Crystal & Symmetry & System & Theory & Remark & Result & lab value \\
\hline
B1 Mo1 W1 & P3m1, trigonal & neutral B vacancy, 27-atom host supercell, chemical potentials taken from the elemental phases & PET-OMAD-S (machine-learned potential) & - & E$_{form}$ 2.00 eV & - \\
Ru11Rh & Amm2 & neutral Ru vacancy (site 7 of 8), 36-atom cell & r²SCAN & - & D(E) averaged from about 0.4 eV below to about 0.4 eV above E$_{F}$ 0.858 states/eV per atom & - \\
Li1 Sb1 Te2 & R$\bar{3}$m, rhombohedral & (11$\bar{2}$0) surface, film 4.3 angstroms in thickness & HSE & - & ionisation energy 4.93 eV & - \\
α-quartz GeO2 & P3121 & - & GGA-PBEsol & - & a 4.988 Å; c-axis length 5.692 Å & a = 4.989, c = 5.653 Å (single crystal, 295 K, single-crystal X-ray diffraction) \\
Mg2CdZnO4 & Cm & (010) surface, 5.1 Å film & r²SCAN & - & electron affinity χ 3.62 eV & - \\
cubic Laves phase SrRh$_{2}$ & - & neutral Sr vacancy, 24 atoms per supercell & r²SCAN & - & mean radial shift ⟨Δr⟩ of the defect's first neighbours (negative if inward) -0.120 Å; displacement d$_{max}$ of the most displaced host atom 0.132 Å & - \\
Al3 Pt2 & P$\bar{3}$m1, trigonal & neutral Al antisite on the Pt site, 30 atoms per supercell & r²SCAN & - & D(E) averaged from about 0.4 eV below to about 0.4 eV above E$_{F}$ 0.176 states/eV per atom & - \\
Hg4ZnS5 & R3m & (11-20) surface, 8.3 Å film & MACE-MPA-0 (machine-learned potential) & - & surface energy σ 0.15 J/m² & - \\
Mo1 N1 Ti1 & P3m1, trigonal & (11$\bar{2}$0) surface, film 7.5 angstroms in thickness & GGA-PBEsol & - & D(E) averaged from about 0.2 eV below to about 0.2 eV above E$_{F}$ 0.676 states/eV per atom & - \\
vacancy-ordered double perovskite Cs$_{2}$SnBr$_{6}$ & Fm$\bar{3}$m, cubic & (1 1 1) surface, film 18.7 angstroms in thickness & GGA-PBEsol & - & surface energy σ 0.07 J/m² & - \\
Co1 Fe1 Pd2 & Pmmm, orthorhombic & (1 1 0) surface, film 8.8 angstroms in thickness & r²SCAN & - & WF 4.71 eV & - \\
Al2 As1 In2 P2 Sb1 & Pmm2, orthorhombic & - & GGA-PBE & - & calculated bandgap 0.53 eV & - \\
MoCrAl & I4mm & - & GGA-PBE & doubtful & D(E) averaged from about 0.4 eV below to about 0.4 eV above E$_{F}$ 0.785 states/eV per atom & - \\
Cl6 Li2 Re1 & R$\bar{3}$, rhombohedral & - & MACE-MPA-0+D3(BJ) (machine-learned potential) & - & mean atomic volume 22.1 Å^3/atom & - \\
2H-MoSe$_{2}$ & - & Re on the Mo site, 1 of 8 replaced & r2SCAN+D3(BJ) & doubtful & M$_{tot}$ per cell 0.127 μ_B; largest local spin magnetic moment μ$_{spin}$ 0.064 μ_B & - \\
Mg1 O2 Sn1 & Pm, monoclinic & In on the Mg site (site 2 of 3), 1 of 6 replaced & HSE & doubtful & calculated max. energy gap near E$_{F}$ 0.645 eV & - \\
niningerite (MgS) & - & - & PBEsol+D3(BJ) & - & one-third of the trace of the high-frequency dielectric tensor 5.539 & electronic permittivity 5.11 (rock-salt) \\
zinc-blende AlP & - & (1 1 0) surface, film 11.7 angstroms in thickness & GGA-PBEsol & - & electron affinity χ 4.53 eV & - \\
cubic Laves phase SrPd$_{2}$ & - & neutral Pd vacancy, Pd-rich limit, 24-atom supercell & GGA-PBEsol & - & E$_{form}$ 1.85 eV & - \\
Br2 F2 Li1 Sb1 & Pmn2$_{1}$, orthorhombic & (1 0 0) surface, film 7.8 angstroms in thickness & rSCAN & - & electron affinity χ 3.48 eV & - \\
Al1 N2 O1 Ta1 & Cc, monoclinic & (0 1 0) surface, film 9.2 angstroms in thickness & GGA-PBE & - & ionisation energy 5.07 eV & - \\
Na2Li2Ba3SrH12 & P-4m2 & - & PBE+D3(BJ) & - & calculated max. energy gap near E$_{F}$ 1.866 eV; calculated highest occupied to lowest unoccupied eigenvalue gap 1.866 eV & - \\
rutile MgF$_{2}$ & P4$_{2}$/mnm, tetragonal & (1 0 0) surface, film 4.7 angstroms in thickness & PBEsol+D3 & - & calculated smallest direct gap 6.502 eV & bulk MgF2 (P42/mnm): optical gap 11.8 eV (single crystal) \\
Cd1 Hg4 S5 & Imm2, orthorhombic & (1 0 0) surface, film 6.2 angstroms in thickness & r²SCAN & - & ionisation energy 5.81 eV & - \\
O2 Rh1 & P4$_{2}$/mnm, tetragonal & - & r²SCAN & - & a 4.488 Å; c-axis length 3.092 Å & a = 4.489, c = 3.09 Å (rutile) \\
PdPt3Se4S4 & P-1 & - & GGA-PBEsol & - & energy relative to the composition-weighted average of PdSeS and PtSeS in their P21/c forms -0.963 meV/atom & - \\
Y9ScIn2N12 & C2/m & - & GGA-PBE & - & mean nearest-neighbour (NN) distance of scandium for a coordination number of 6 2.339 Å; mean nearest-neighbour (NN) distance of indium for a coordination number of 6 2.420 Å & - \\
Bi1 In1 Mn1 Te4 & R3m, rhombohedral & - & PBE+D3(BJ) & - & mean atomic volume 29.2 Å^3/atom & - \\
InGaAlAs3 & P3m1 & (11-20) surface, 8.2 Å film & GGA-PBE & - & ionisation energy 5.02 eV & - \\
Pb3SeTe2 & P-3m1 & (10-10) surface, 7.8 Å film & GGA-PBEsol & - & surface energy σ 0.43 J/m² & - \\
Cd1 Hg1 S2 & P3m1, trigonal & (11$\bar{2}$0) surface, film 4.1 angstroms in thickness & GGA-PBEsol & - & calculated bandgap 1.89 eV & - \\
Al3 Co1 Cu1 Ru1 & Amm2, orthorhombic & - & GGA-PBE & - & a 3.001 Å; length of lattice vector b 4.127 Å; c-axis length 12.45 Å; ρ$_{calc}$ 6.560 g/cm^3; mean nearest-neighbour distance 2.519 Å; shortest interatomic distance 2.467 Å & - \\